DFT results

| crystal | space group | case | functional | mean atomic volume [Å3/atom] | measured |
|---|---|---|---|---|---|
| Co3Ni4Cu | P3m1 | under biaxial strain of -2% in the (10-10) plane | PBEsol | 10 | - |
| In5N2As3 | R3m | -0.8% [0001] uniaxial strain | r²SCAN | 23 | - |
| B1 lead telluride | - | under biaxial strain of +0.5% in the (001) plane | PET-OMat-S (machine-learned potential) | 36 | unstrained PbTe (Fm-3m): volume 33.60 Å³/atom (diffraction) |
| 2H-MoTe2 | P63/mmc | - | rev-vdW-DF2 | 25 | volume 24.96 Å³/atom (diffraction) |
| ordered W0.5Mo0.5Si2 | P2 | +3% [100] uniaxial strain | PET-OMat-S+D3(BJ) (machine-learned potential) | 13 | - |
| Sn2C3Si3 | P3m1 | - | LDA | 15 | - |
| BaSrTi2O6 (BST50) | Amm2 | under an applied pressure of 4 GPa | PET-OMAD-S (machine-learned potential) | 12 | - |
| HfPtSe4 | P2/m | under an applied pressure of 2 GPa | PBE+D3(BJ) | 21 | - |
| 1T-titanium diselenide | - | - | optB88-vdW | 22 | volume 21.60 Å³/atom (diffraction) |
| Ca2Mg3Si | R-3m | - | PBE | 25 | - |
| ordered Hf0.25Zr0.75O2 | P-4m2 | under biaxial strain of -4.5% in the (001) plane | PBE | 11 | - |
| SbAlPAs | Pmn2_1 | - | PBEsol | 25 | - |
| NbWMo | P3m1 | under an applied pressure of 4 GPa | PET-OMat-S (machine-learned potential) | 16 | - |
| ZrS2 | I41/amd | - | PET-OMAD-S (machine-learned potential) | 23 | - |
| Zr2TiPdSi4 | Pm | -2.4% biaxial strain in the (001) plane | PBE | 17 | - |
| WS3 | P4/ncc | - | LDA | 22 | - |
| Si2CGe | R3m | +1.5% [11-20] uniaxial strain | GFN1-xTB (tight binding) | 17 | - |
| ordered Ta0.5Nb0.5C | Fd-3m | - | MACE-MPA-0 (machine-learned potential) | 11 | - |
| ordered ZnS0.875Se0.125 | P3m1 | - | MACE-MPA-0 (machine-learned potential) | 21 | - |
| rhombohedral aluminum carbide | - | under biaxial strain of -1.5% in the (0001) plane | PBE | 11 | unstrained Al4C3 (R-3m): volume 11.42 Å³/atom (diffraction) |
| W3MoS6Se2 | Imm2 | under biaxial strain of +1% in the (010) plane | GFN1-xTB (tight binding) | 18 | - |
| ZnGePAs | P3m1 | - | PBEsol | 21 | - |
| AlTaO4 (aluminum tantalate) | I4_1/a | - | PBE | 10 | AlTaO4 (C2/m): volume 11.73 Å³/atom (diffraction) |
| ordered Si0.5Ge0.375Sn0.125 | Pm | under biaxial strain of -1.5% in the (100) plane | PBE | 23 | - |